2H-Ge, biaxially strained by +1.2% in the (10-10) plane by PBE → energy difference ΔE with respect to the unstrained lattice 3.124 meV/atom, half-trace of the in-plane stress tensor (compression negative) 1.682 GPa
SiGe (P3m1, trigonal) by PET-MAD-S 1.6 (machine-learned potential) → compression modulus 79 GPa
rock-salt ZrN, biaxially strained by -1% in the (001) plane by PET-MAD-S 1.6 (machine-learned potential) → cell volume per atom 12.0 Å3/atom [observed: unstrained ZrN (Fm-3m): volume = 11.99 Å³/atom (diffraction)]
HfTaSi2 (P4/mmm, tetragonal) by LDA → DOS within ~0.2 eV of EF 0.529 states/eV per atom, ⟨vF⟩ 4.768 10⁵ m/s, Voigt–Reuss–Hill shear modulus 63.44 GPa, Hill Young's modulus EH 167.6 GPa, single-crystal elastic constant C11 238.6 GPa, single-crystal elastic constant C12 185.7 GPa
Hf4Sn2SiGeO16 (P-4m2, tetragonal), uniaxially strained by +1.6% along [110] by BLYP → calculated minimum direct band gap 3.440 eV
Sn4Cd2Se3Te3 (P2/m), at 4 GPa by r2SCAN → cell volume per atom 26.7 Å3/atom
HfZrS4, sheet, both in-plane lattice constants changed by +1% by LDA → CBM depth below vacuum 5.44 eV
delafossite CuInO2 by AM05 → cell volume per atom 13.9 Å3/atom [observed: volume = 13.60 Å³/atom (diffraction)]